Computed values

* MnBr2 (space group No. 164): PBE0 average volume per atom 31 Å^3/atom
* thiospinel FeCr2S4: B3LYP average volume per atom 19 Å^3/atom; vs experimental value: volume 17.85 Å³/atom (diffraction)
* ZnIn2Te4 (space group No. 82): optB86b-vdW average volume per atom 34 Å^3/atom
* D024 HfPd3 (space group P63/mmc): PET-OMat (a learned potential that was trained on PBE), at its own relaxed structure and not DFT's average volume per atom 16 Å^3/atom; vs experimental value: volume 15.57 Å³/atom (diffraction)
* Cs2W3O9(TeO3) (space group No. 173): r2SCAN meta-GGA average volume per atom 16 Å^3/atom; vs experimental value: volume 16.03 Å³/atom (296 K, diffraction)
* Zn2Mo3O8 (space group No. 186): DFT-LDA average volume per atom 11 Å^3/atom; vs experimental value: volume 11.00 Å³/atom (18 K, diffraction)
* orthorhombic EuF3: r2SCAN+rVV10 average volume per atom 13 Å^3/atom; vs experimental value: volume 12.74 Å³/atom (diffraction)
* Nd3Ga3Ge2O10S3 (space group No. 190): r2SCANh average volume per atom 15 Å^3/atom
* rock-salt RbBr (space group Fm-3m): r2SCAN meta-GGA average volume per atom 42 Å^3/atom; vs experimental value: volume 40.65 Å³/atom (diffraction)
* orthorhombic Al2W3O12: HSE06+D3 (remark: D3 may have made this false) average volume per atom 15 Å^3/atom
* orthorhombic ZnSiN2 (space group No. 33): r2SCAN-L average volume per atom 10 Å^3/atom
* zinc-blende AlP: PBE+D3 average volume per atom 20 Å^3/atom
* LuMnO3 (space group P63cm): MS2 average volume per atom 12 Å^3/atom; vs experimental value: volume 11.98 Å³/atom (diffraction)
* Rb5Li6B11O22 (space group No. 5): vdW-DF3-opt2 average volume per atom 12 Å^3/atom; vs experimental value: volume 12.34 Å³/atom (153 K, diffraction)
* Na2Ti3O7 (space group No. 11): DFT (PBE) average volume per atom 12 Å^3/atom; vs experimental value: volume 12.16 Å³/atom (diffraction)
* CsCl-type TlBr: revTPSS average volume per atom 31 Å^3/atom; vs experimental value: volume 31.52 Å³/atom (diffraction)
* Zr5Pb3 (space group No. 193): BEEF-vdW average volume per atom 24 Å^3/atom; vs experimental value: volume 23.04 Å³/atom (diffraction)
* GaF3 (space group R-3c): DFT-LDA average volume per atom 11 Å^3/atom; vs experimental value: volume 11.77 Å³/atom (293 K, diffraction)
* YbAs (space group No. 225): vdW-DF2 average volume per atom 27 Å^3/atom; vs experimental value: volume 23.12 Å³/atom (diffraction)
* pyrite-type SiAs2: HSE06 hybrid DFT average volume per atom 18 Å^3/atom; vs experimental value: volume 18.21 Å³/atom (diffraction)
* α-Mg3Bi2: r2SCAN+D4 average volume per atom 28 Å^3/atom
* Fe3P (space group I-4): AM05 average volume per atom 11 Å^3/atom
* antifluorite K2Se: optB86b-vdW average volume per atom 37 Å^3/atom; vs experimental value: volume 37.69 Å³/atom (diffraction)
* B11 ZrAg (space group No. 129): r2SCAN0 average volume per atom 20 Å^3/atom; vs experimental value: volume 19.85 Å³/atom (diffraction)
* gamma′-Fe4N (space group Pm-3m): vdW-DF3-opt2 average volume per atom 11 Å^3/atom; vs experimental value: Fe4N (P-43m): volume 10.89 Å³/atom (diffraction)
* NdGaO3 (space group Pnma): optB86b-vdW average volume per atom 12 Å^3/atom; vs experimental value: volume 11.44 Å³/atom (diffraction)
* chalcopyrite ZnSnP2: vdW-DF2 average volume per atom 25 Å^3/atom
* L12 PdAu3 (space group No. 221): r2SCANh average volume per atom 17 Å^3/atom
* Heusler Pd2TiIn: r2SCAN+D3 average volume per atom 16 Å^3/atom
* NbFeSb half-Heusler: r2SCAN+D3 average volume per atom 17 Å^3/atom
* AlB2-type MnB2: DFT (PBEsol) average volume per atom 7 Å^3/atom; vs experimental value: volume 7.93 Å³/atom (diffraction)
* TbInO3 (space group P63cm): B3LYP average volume per atom 14 Å^3/atom; vs experimental value: volume 14.14 Å³/atom (273 K, diffraction)